DFT results

When Ti<sub>3</sub>Pt<sub>2</sub>Ni (P2<sub>1</sub>/m, monoclinic) is calculated with r²SCAN (remark: doubtful: it relaxed to a cell whose proportions differ from the given one's by over 8%), the elastic Debye temperature is 284.3 K. We ran HSE06 on Ta<sub>2</sub>MoWSi<sub>2</sub>C<sub>6</sub> (Cm, monoclinic) and found that its volume is 12.2 Å³/atom. When tetragonal calcium titanate perovskite (uniaxial ε_[100] = +2.4%, ε<sub>⊥</sub> = 0) is calculated with HSE06, the computed band gap is 3.69 eV. When unstrained CaTiO3 (orthorhombic perovskite, Pnma) is measured, the band gap is 3.5 eV. We ran AM05 on Cu<sub>2</sub>CdGeTe<sub>4</sub> (P1, triclinic) and found that its density of states within about 0.4 eV of the Fermi level is 0.353 states/eV per atom.